DFT results

Q: What does r2SCAN give for beta-zinc pyrophosphate?
A: The volume is 10.8 Å³/atom.
In the lab, Zn2P2O7 (C2/c) shows a volume of 10.96 Å³/atom (diffraction).

Task: estimate the r2SCAN result for Al4NP3 (P-4m2, #115).
Answer: volume 17.4 Å³/atom

Task: estimate the LDA result for BaClBr (P4/nmm, #129) (on the lattice of SrClBr).
Answer: theoretical band gap 4.39 eV

Task: estimate the HSE06 result for ZnPdLaGe2 (I-4m2, #119) (+1% biaxial strain in the (110) plane).
Answer: volume 19.6 Å³/atom

Task: estimate the N12 result for AgGeSeF (P4/nmm, #129).
Answer: lowest optical phonon at the zone centre (negative if imaginary) -147.5 cm⁻¹

Q: What does r2SCAN-L give for Ga3MoSc2 (R-3m, #166)?
A: The volume is 17.5 Å³/atom.

Q: What does r2SCAN give for Ag7Pd (Fm-3m, #225)?
A: The volume is 16.9 Å³/atom.

Task: estimate the PBEsol result for AuSrBaAs (F-43m, #216).
Answer: mean electron effective mass 0.12 m_e

Task: estimate the PET-OMat-S (machine-learned potential) result for In3AlAs2Bi2 (P3m1) (on the lattice of In3AlAs2Sb2) (remark: without LO-TO splitting).
Answer: highest zone-center phonon frequency 327 cm-1

Task: estimate the PET-OMat-S (machine-learned potential) result for CuKS (P-6m2, #187).
Answer: volume 22.0 Å³/atom

Q: What does MS2 give for Ag2PbSe2 (I4/mmm, #139)?
A: The volume is 22.4 Å³/atom.

Task: estimate the LDA result for NbTa2C2 (R-3m).
Answer: density of states within about 0.2 eV of the Fermi level 0.318 states/eV per atom

Task: estimate the PET-MAD-S 1.6 (machine-learned potential) result for LiLaO2 (R-3m) (remark: without LO-TO splitting).
Answer: highest zone-center phonon frequency 765 cm-1

Task: estimate the HISS result for MoNiAl2 (P4/mmm) (remark: doubtful: differences from other cells or methods may come from unequal k-meshes, smearings or other settings).
Answer: elastic constant C44 111.5 GPa

Task: estimate the PBEsol result for WMn2Pt (P4/mmm) (+0.8% uniaxial strain along [110]).
Answer: volume 13.0 Å³/atom

Task: estimate the HSE06 result for W2TiTa (P2/m, #10).
Answer: volume 16.4 Å³/atom

Task: estimate the r2SCAN result for ordered In0.5Al0.5P0.5As0.5 (Pmm2, #25) (+0.75% uniaxial strain along [001]).
Answer: volume 24.3 Å³/atom

Task: estimate the PBEsol result for lithium niobate (P4mm, #99).
Answer: volume 12.4 Å³/atom
Experiment gives LiNbO3 (R3c) a volume of 10.62 Å³/atom (293 K, diffraction).

Task: estimate the SevenNet-l3i5 (machine-learned potential) result for ordered Cd0.25Zn0.75Se0.75Te0.25 (R3m, #160).
Answer: formation energy -0.62 eV/atom

Q: What does LDA give for 3R-copper gallium oxide (-0.8% uniaxial strain along [0001])?
A: The lowest optical phonon at the zone centre (negative if imaginary) is 134.9 cm⁻¹, the mean electronic relative permittivity is 5.952, the long-wavelength refractive index (mean over directions) is 2.440 and the birefringence (extraordinary less ordinary index) is -0.316.

Q: What does rVV10 give for Hf2Ti2Se3S5 (P1)?
A: The shear modulus (Hill average) is 24.26 GPa, the Young's modulus (Hill average) is 60.13 GPa, the highest zone-centre vibration of the computed cell is 319.2 cm⁻¹, the energy of mixing from HfTiS4 and HfTiSe4 in the C2/c structure is 0.381 meV/atom and the Poisson's ratio (Hill average) is 0.239.

Task: estimate the MS-B86bl result for Al2GaP3 (I-4m2, #119) (-1% biaxial strain in the (001) plane).
Answer: volume 20.6 Å³/atom

Q: What does DD-RSH-CAM give for KNa2PO3S (Cm) (-1.5% biaxial strain in the (001) plane, other dimensions held)?
A: The theoretical smallest direct gap is 7.873 eV.

Q: What does HSE06 give for PtAgNaBr6 (P312, #149)?
A: The formation energy is -0.73 eV/atom.

Q: What does HSE06 give for VRbBr6 (C2/m, #12)?
A: The theoretical smallest direct gap is 1.380 eV.

Task: estimate the rMS-RPBEl result for Al2ZnCu5 (Cmmm, #65).
Answer: density of states within about 0.2 eV of the Fermi level 0.206 states/eV per atom

Q: What does MS-PBEl give for WNi (Pmma)?
A: The volume is 13.0 Å³/atom.

Task: estimate the PET-OMAD-S (machine-learned potential) result for Sc3PtRh2Ga3 (P-62m) (remark: without LO-TO splitting).
Answer: highest zone-center phonon frequency 243 cm-1

Q: What does r2SCAN+D3(BJ) give for ordered Cd0.5Mg0.5S (Pmn21, #31)?
A: The static dielectric constant is 7.4.

Q: What does r2SCAN give for ordered K3Au2Br0.5Cl0.5 (I4/mmm, #139)?
A: The density is 5.250 g/cm³, the mean distance to the nearest neighbour is 3.361 Å, the lattice constant a is 5.506 Å, the lattice constant c is 23.74 Å and the mean distance from the K site to its first shell of neighbours is 3.561 Å.

Q: What does PBEsol give for PbRb2Se2O8 (R-3m, #166)?
A: The lowest optical phonon at the zone centre (negative if imaginary) is -35.10 cm⁻¹, the mean electronic relative permittivity is 3.313, the long-wavelength refractive index (mean over directions) is 1.820 and the birefringence (extraordinary less ordinary index) is -0.108.

Task: estimate the MACE-MPA-0 (machine-learned potential) result for Zr2Hf2O (P4/mmm, #123).
Answer: shear modulus (Hill average) 58.55 GPa, Young's modulus (Hill average) 152.7 GPa, elastic constant C11 168.3 GPa, elastic constant C12 94.49 GPa, elastic constant C13 111.8 GPa and elastic constant C33 208.0 GPa